Simulation summary

Formula; Symmetry; observed; Method; Remark; Formation energy [eV/atom]
hexagonal gallium phosphide; -; GaP (F-43m): formation enthalpy -103.2 kJ/mol, or -0.5348 eV/atom (298 K, tin solution calorimetry); PBE+D3; doubtful: it includes the strain energy of another functional's geometry; -0.48
PbSnTe3; R3m; -; PET-OMAD-S (machine-learned potential); -; -0.20
rhombohedral Mg₂SiGeO₆; #146; -; r2SCAN+rVV10; doubtful: it includes the strain energy of another functional's geometry; -2.75
orthorhombic BaAg₂TiS₄; #23; -; LDA; -; -1.16